DFT results

[LDA] GaTe [R3m], sheet, 3 layers: electron band mass = 0.25 m₀
[PET-OMat-S (machine-learned potential)] alpha-Ag3VO4: volume per atom = 15.3 Å3/atom [expt.: volume 14.55 Å³/atom (153 K, diffraction)]
[HSE06@PBE] Hf2SnS6, sheet: electron affinity χ = 5.12 eV
[PBE] As1 Ga2 In2 P3 [Amm2]: mass density = 4.593 g/cm3, average distance from each atom to its closest neighbor = 2.464 Å, a = 4.091 Å, b = 8.153 Å, c-axis lattice parameter = 11.64 Å, average distance between In and its 4 nearest neighbours = 2.578 Å
[LDA] Al (001), 16.1 Å film: surface energy γ = 1.10 J/m² [expt.: Al (Fm-3m): mean surface energy 1.12 J/m²]
[PBEsol] Hf1 N7 Nb4 Ta2 [C2/m], Bi_Ta, 1 in 6: density of states within about 0.4 eV of the Fermi energy = 0.342 states/eV per atom
[PBE] Al1 Cd1 In1 S4, neutral In_S (next to 3 Al) in a sheet, 28-atom cell: vertical distance between the top and bottom atoms = 9.574 Å, average outward displacement of the defect's nearest neighbors = 0.188 Å, maximum host-atom displacement Δr_max = 0.209 Å
[PBEsol] Al1 Ti1 [P-6m2]: E_f = -0.25 eV atom⁻¹ [expt.: Al1 Ti1 (L10 (γ), P4/mmm): formation enthalpy -75.3 kJ/mol, or -0.39 eV/atom (298 K)]
[PBEsol] rock-salt CsBr (001) [Fm-3m], 10.8 Å film: average distance from each atom to its closest neighbor = 3.570 Å, separation of the film's two opposite outermost atomic planes = 7.154 Å, min. internuclear distance = 3.564 Å
[optB88-vdW] Sb2 Sn1 Te4 [R-3m], atomically thin sheet, 1 layer: electron affinity χ = 4.45 eV
[HSE06] C1 Si1 [P3m1], neutral O_i, 40-atom cell: calculated maximum bandgap in the neighbourhood of the Fermi energy = 2.366 eV, calculated energy gap between occupied and unoccupied states = 2.366 eV [expt.: undoped C1 Si1 (6H): band gap 3.02 eV (at low temperature)]
[r2SCAN] Ca1 F8 Mg1 Sr2 [I4/mmm] (remark: doubtful: it includes the strain energy of another functional's geometry): E_f = -4.01 eV atom⁻¹
[SevenNet-0 (machine-learned potential)] Cl1 O1 P1 Sb2 (100) [P4/nmm], 5.8 Å film: surface energy γ = 0.27 J/m²
[MACE-MPA-0 (machine-learned potential)] TiWN2 [P-6m2], Mn substituting for W, 1 in 9: substitution energy E_sub = 0.40 eV
[MACE-MPA-0 (machine-learned potential)] YSc3InN5 [Imm2]: G_VRH = 125.8 GPa, E_VRH = 305.5 GPa, Voigt-Reuss-Hill Poisson ratio ν_VRH = 0.214, vL (polycrystal) = 7.970 km s⁻¹, shear sound speed (polycrystalline) = 4.805 km s⁻¹, Debye temperature from elastic constants = 682.4 K
[PW91] ilmenite-type LiNbO3: calculated electronic band gap = 3.81 eV [expt.: LiNbO3 (R3c): optical gap 3.81 eV (optical absorption)]
[PET-OMAD-S (machine-learned potential)] Nb1 Si4 Ti1 [F222]: E_f = -0.67 eV atom⁻¹
[r2SCAN] Hf1 O8 Ti2 Zr1 [C222], neutral V_Ti, 36-atom cell, from the pure elements (remark: doubtful: it includes the strain energy of another functional's geometry): formation enthalpy = 13.23 eV
[revPBE] hexagonal NbSi2: density of states within about 0.2 eV of the Fermi energy = 0.390 states/eV per atom
[MACE-MPA-0 (machine-learned potential)] FeCoPt2 [Pmmm], (110) surface, 8.7 Å film: surface energy γ = 1.77 J/m²
[r2SCAN] K1 La1 O6 Ti2 [I-42m]: volume per atom = 11.9 Å3/atom
[PBE] Ga1 Mg1 O4 Sc1 (11-20) [R3m], 4.9 Å film: calculated minimum vertical band gap = 3.207 eV
[GW (G0W0@PBE)] In2VPO8 [Amm2]: calculated electronic band gap = 4.74 eV
[PBE] Cu1 Ni1 (110) [C2/m], 4.8 Å film: surface energy γ = 2.03 J/m²